First-principles data

When unstrained HfCl4 (P2/c) is measured, the volume is 27.35 Å³/atom (diffraction). HfCl₄ (hafnium tetrachloride) (P2/c) ([100] axis strained uniaxially by +2%) was studied in PBE+D3(BJ), where its mean atomic volume equals 27.5 A^3/atom.
Within optB88-vdW, SiGe (Pmm2) is found to have a mean atomic volume of 22.1 A^3/atom.
Hf1 O8 Si2 Zr1 (I4̄m2) (-3% isotropic strain within the (001) plane) was studied in DFT (LDA), where its mean atomic volume equals 10.2 A^3/atom.
NiMo2 (Fm-3m) was studied in DFT-PBEsol, where its mean atomic volume equals 15.3 A^3/atom.